| compound | symmetry | system | experimental value | functional | remark | result |
|---|---|---|---|---|---|---|
| ZrTiO4 | P21 | (001) slab, 15.4 Å film | - | GGA-PBE | - | ionization potential (IP) 4.25 eV |
| ThOs2Si2 | I4/mmm | (100) slab, 8.4 Å film | - | GGA-PBEsol | - | work function φ 4.34 eV |
| cubic diamond (C) | - | substitutional Al, 1 in 32 | undoped C (diamond, Fd-3m): band gap 5.4 eV (300 K) | r2SCAN+D4 | - | computed max. energy gap near EF 3.549 eV; computed energy gap between occupied and unoccupied states 0.000 eV |
| HfTiN2 | P3m1 | - | - | GGA-PBE | - | unit-cell parameter a 3.128 Å; c-axis length 15.14 Å |
| HfN | P63/mmc | (10-10) slab, 5.4 Å film | - | PW91 | - | N(E) within ~0.2 eV of EF 0.292 states/eV per atom |
| TaNbAsP | Pc | Se substituting for P, 12.5% Se | - | GGA-PBE | - | computed energy gap between occupied and unoccupied states 0.000 eV |
| half-Heusler TiPtSn | F-43m | neutral Ti-on-Pt antisite, 24-atom cell, from the pure elements | - | GGA-PBEsol | - | E_form 4.47 eV |
| In2AlP2Sb | Imm2 | (010) slab, 4.3 Å film | - | DFT-LDA | - | computed Eg 0.92 eV |
| CaH2O2 | P-3m1 | free-standing 2D crystal, 3 layers | - | PBE+D3(BJ) | - | conduction band minimum below the vacuum level 1.07 eV |
| In2GaSb3 | P3m1 | (11-20) surface, 4.5 Å film | - | GGA-PBEsol | - | γ_surf 0.39 J/m2 |
| Ti3Ta2Nb3C4 | P3m1 | - | - | PET-OMAD-S (machine-learned potential) | - | stiffness matrix element C44 55.68 GPa; Poisson's ratio (Voigt–Reuss–Hill average) 0.299 |
| zinc-blende SnC | - | - | - | GGA-PBEsol | - | G_Hill 87.99 GPa; VRH-averaged elastic modulus E 216.8 GPa; stiffness matrix element C11 210.0 GPa; stiffness matrix element C12 97.04 GPa; stiffness matrix element C44 118.5 GPa; Poisson's ratio (Voigt–Reuss–Hill average) 0.232 |
| NaLiVBiO6 | R3 | - | - | AM05 | - | average volume per atom 12.5 Å³/atom |
| TiNbO4 | Cmmm | (010) slab, 13.5 Å film | - | PBE+U | doubtful: it includes the strain energy of another functional's geometry | γ_surf 0.58 J/m2 |
| CaZn2Sb2 | P-3m1 | (11-20) slab, 8.7 Å film | bulk CaZn2Sb2 (P-3m1): band gap 0.26 eV (polycrystal, thermal gap from the Seebeck maximum) | DFT-LDA | - | computed Eg 0.63 eV |
| Sb2Se3 | Pnma | - | volume 26.92 Å³/atom (diffraction) | PET-MAD-S 1.6+D3(BJ) (machine-learned potential) | - | average volume per atom 27.9 Å³/atom |